## Li5DyS4 in R-3m
r²SCAN results
remark: 4f moments left out
net spin moment: 0.00 Bohr magnetons per atom

## CrW2O6 in Cm
r²SCAN+U results
net spin moment: 0.67 Bohr magnetons per atom

## potassium dicyanamide in Imm2
r²SCAN results
net spin moment: 0.00 Bohr magnetons per atom

## Ba3BiCl3 in Pm-3m
r²SCAN+rVV10 results
net spin moment: 0.00 Bohr magnetons per atom

## RaRu2O6 in P-31m
r²SCAN results
net spin moment: 0.00 Bohr magnetons per atom

## Be3H4F2 in C2
r²SCAN results
net spin moment: 0.00 Bohr magnetons per atom

## NdPt3Si2 in Imma
r²SCAN results
remark: 4f moments left out
net spin moment: 0.05 Bohr magnetons per atom

## Li2ZnAl2S5 in P21
r²SCANh results
net spin moment: 0.00 Bohr magnetons per atom

## RbHfTaO5 in C2/m
r²SCAN results
net spin moment: 0.00 Bohr magnetons per atom

## tetragonal scheelite bismuth vanadate
r²SCAN+rVV10 results
net spin moment: 0.00 Bohr magnetons per atom

## La6LuY2Ir in Cmcm
r²SCAN results
net spin moment: 0.10 Bohr magnetons per atom

## TaVC2 in P4/mmm
r²SCAN results
net spin moment: 0.00 Bohr magnetons per atom

## Li2Sn in P6/mmm
r²SCAN results
net spin moment: 0.00 Bohr magnetons per atom

## ordered K1.5Li1.5As in R-3m
r²SCAN results
net spin moment: 0.00 Bohr magnetons per atom

## U3Sb2N2 in I4/mmm
GGA-PBE results
net spin moment: 0.86 Bohr magnetons per atom

## CaHfIr2 in Fm-3m
GGA-PBE results
net spin moment: 0.00 Bohr magnetons per atom

## 2H-cesium nickel fluoride
GGA-PBE results
net spin moment: 0.40 Bohr magnetons per atom
measured: CsNiF3 (phase not stated): saturation moment per atom 0.12 μB (4.2 K, not the form ordering near 2.7 K)

## KCu3O2 in C2/c
r²SCAN results
net spin moment: 0.00 Bohr magnetons per atom

## KAg3S2 in C2/m
r²SCAN results
net spin moment: 0.00 Bohr magnetons per atom

## RbYbSe2 in R-3m
r²SCAN+rVV10 results
net spin moment: 0.00 Bohr magnetons per atom

## melilite-type Ba2CoGe2O7
r²SCAN results
remark: the magnetic order is undecided
net spin moment: 0.00 Bohr magnetons per atom
measured: saturation moment per atom 0.275 μB (in a saturating field, in the basal plane, 4 K, magnetization)

## Zr5ZnSn3 in P63/mcm
r²SCAN results
net spin moment: 0.00 Bohr magnetons per atom

## MnNiH in P4/mmm
r²SCAN results
net spin moment: 0.00 Bohr magnetons per atom

## HfTa2Rh4Al in P4/mmm
GGA-PBE results
net spin moment: 0.00 Bohr magnetons per atom